Crystal & Symmetry & Case & Functional & Remark & Result & measured \\
\hline
orthorhombic Ag2NiAlF7 & Imma & - & r2SCAN+U & - & enthalpy of formation -2.49 eV atom⁻¹ & - \\
tetragonal Gd2Te3 (gadolinium sesquitelluride) & P-4m2 & - & r2SCAN & - & atomic volume 32.4 Å^3/atom & - \\
orthorhombic La2MoN3 & Immm & - & r2SCAN, harmonic & - & frequency of the lowest-lying optic mode at the Brillouin-zone centre (r²SCAN, imaginary taken as negative) 105 1/cm; highest optical phonon frequency at the Gamma point calculated with r2SCAN without LO/TO splitting 590 1/cm; lowest wavenumber of the cell-doubling phonons calculated with r2SCAN (negative if imaginary) -53 1/cm; max. imag. phonon freq. (r2SCAN, listed as negative, 0 if none) -53 1/cm; maximum phonon frequency (r2SCAN) 726 1/cm & - \\
Ca(N3)2 & Fddd & - & HSE06 & - & calculated E_g^dir 4.80 eV & - \\
tetragonal Zr2B & I4/m & - & r2SCAN & - & ρ 6.49 g/cc; energy relative to the most stable decomposition products 118 meV/atom; E_coh per atom 6.27 eV atom⁻¹; electronic density of states at the Fermi level N(E_F) 0.60 per eV per atom & - \\
cubic LiPd2Al & Fm-3m & (331)-oriented surface & r2SCAN & - & specific surface energy 1.37 J/m² & - \\
hexagonal LaNi6Ge4 & P-6m2 & - & r2SCAN & - & enthalpy of formation -0.43 eV atom⁻¹ & - \\
MgAuZn2 & Cmcm & - & r2SCAN & - & atomic volume 17.4 Å^3/atom & - \\
monoclinic MnPt11Ge24 & P2/m & - & PBEsol & - & calculated band gap 0.00 eV & - \\
orthorhombic Mg2SnSe4 & Pnma & (100)-oriented surface & r2SCAN+rVV10 & - & specific surface energy 0.44 J/m² & - \\
orthorhombic Mn6Co5Ge & Cmmm & - & r2SCAN & - & spin polarization of the current (negative for minority spin) 75 %; lowest Drude plasma frequency in any crystal direction 3.03 eV; maximum plasma frequency over all directions 3.18 eV; product of bulk resistivity and electron mean free path 17.5 10⁻¹⁶ Ω m²; resistivity–mean free path product along the most favorable axis 16.1 10⁻¹⁶ Ω m²; product of bulk resistivity and mean free path along the least favourable axis 20.6 10⁻¹⁶ Ω m² & - \\
TiZn8Si7Sb16 & I-4 & (112) surface & r2SCAN & may be polar & specific surface energy 0.69 J/m² & - \\
tetragonal AgBiOS & P4/nmm & (102)-oriented surface & r2SCAN+rVV10 & - & specific surface energy 0.79 J/m² & - \\
tetragonal Mg3Pd4Si & I4/mmm & - & r2SCAN+rVV10 & - & crystal elongation from the Wulff construction 1.02; flatness of the equilibrium crystal shape 1; weighted surface energy of the Wulff shape 1.37 J/m²; formation energy of a 5 nm nanoparticle -0.506 eV atom⁻¹; equilibrium crystal shape (ECS) sphericity Ψ 0.93 & - \\
monoclinic Mn3Ga4 & C2/m & - & r2SCAN & - & G-modulus 39 GPa; elastic modulus 100 GPa & - \\
YPO4 & P21/c & - & HSE06 & - & calculated E_g^dir 7.63 eV; calculated band gap including spin-orbit coupling 7.63 eV; ρ 4.48 g/cc; energy relative to the most stable decomposition products 48 meV/atom & YPO4 (I41/amd): optical gap = 8.55 eV (powder, 7 K, exciton peak in VUV luminescence excitation spectrum), band gap = 8.1 eV, density = 4.31 g/cm³ \\
Hf3Rh4Si4 & Immm & - & r2SCAN & - & ρ 10.43 g/cc; energy relative to the most stable decomposition products 26 meV/atom; E_coh per atom 6.47 eV atom⁻¹; electronic density of states at the Fermi level N(E_F) 0.45 per eV per atom & - \\
CaCr4C4 & I4/m & (130) surface & r2SCAN+rVV10 & - & specific surface energy 1.92 J/m² & - \\
tetragonal Be36Ge(CN2)35N2 & I-42m & - & HSE06 & - & calculated band gap 4.41 eV & - \\
La3Au7Ge4 & C2/m & (100) surface & r2SCAN & on (100), N next to La, H to Ge and La & NH3 dissociation barrier relative to the adsorbed molecule at the r2SCAN level 0.91 eV; energy of dissociatively adsorbed NH3 with adjacent fragments, using the r²SCAN functional -0.93 eV; TS energy for NH3 bond scission calculated with the r2SCAN meta-GGA -0.026 eV & - \\
orthorhombic CsCd2Cl5 & Cmcm & - & r2SCAN+rVV10 & - & bulk modulus K 26 GPa & - \\
orthorhombic CsBiCdTe3 & Cmcm & (010)-oriented surface, atoms: as cut, against: water & band alignment in G0W0 (on r2SCAN's bands) & - & E_vac − E_VBM at the G0W0 level 3.27 eV; electron affinity from one-shot GW 1.75 eV; E_CBM − E(H⁺/H₂) at pH 7 (G0W0, vacuum energy scale) 2.27 eV; G0W0 driving force for oxygen evolution at pH 7 -1.99 eV; G0W0 limiting driving force for water splitting at pH 7 -1.99 eV & - \\
monoclinic K2TaNiSe4 & C2/c & - & r2SCAN+rVV10 & - & bulk modulus K 23 GPa & - \\
monoclinic Ca2Ti3O8 & C2/m & - & r2SCAN & - & hole polaron level depth (ε_pol − E_VBM) 2.05 eV; STH binding energy 0.712 eV & - \\
orthorhombic SmFe2SiC & Cmcm & (112)-oriented surface & r2SCAN & - & r²SCAN ΔE_ads(H) -1.006 eV; CO adsorption energy (r2SCAN) -2.43 eV; ΔE(H*) − ΔE(CO*) computed with r2SCAN 1.42 eV & - \\
triclinic Ag16BiGa15Te8S24 & P1 & - & r2SCANh & - & net magnetization 0.00 μB per atom & - \\
orthorhombic MoRu6Ga5 & Cmmm & - & r2SCAN & - & calculated band gap 0.00 eV & - \\
orthorhombic CuInTeS & I212121 & - & r2SCAN & - & bulk modulus K 59 GPa & - \\
hexagonal SrIn2 & P63/mmc & - & r2SCAN+rVV10 & - & ρ 6.02 g/cc; E_coh per atom 3.04 eV atom⁻¹; electronic density of states at the Fermi level N(E_F) 0.098 per eV per atom & - \\
orthorhombic Ta3Nb8SbO28F4 & Cmmm & - & HSE06 & - & atomic volume 11.9 Å^3/atom & - \\
tetragonal Hf3Se2 & I4/mmm & (001)-oriented surface & rev-vdW-DF2 & - & electron work function 4.18 eV & - \\
hexagonal Nb3AlB8 & P6/mmm & - & r2SCAN & - & net magnetization 0.00 μB per atom & - \\